- 2H delafossite AlAgO2, (0001) plane strained biaxially by +1%: GLLB-SC theoretical E_gap 2.66 eV; vs expt.: unstrained AlAgO2 (Pna21): band gap 2.95 eV (powder)
- barium strontium calcium fluoride (BaSrCaF6) [Imm2]: r2SCAN+D3(BJ)-ATM highest phonon frequency at q = 0 for the cell used in the calculation 352.6 cm⁻¹, ΔH_mix relative to Ba2CaF6 (Immm) and Sr2CaF6 (Immm) 9.686 meV/atom
- BaMg3O4 [Pm-3m]: HSE06 theoretical E_gap 1.54 eV
- Ni3Sn-type SnMn3: r²SCAN N(E) within ~0.2 eV of EF 0.793 states/eV per atom, spin polarisation of the electronic states near the Fermi level -53.71 %, highest spin magnetic moment among all atomic sites 3.830 Bohr magnetons; vs expt.: ordered moment 3 μB (hexagonal, AB-stacked breathing kagome, for Mn, neutron diffraction)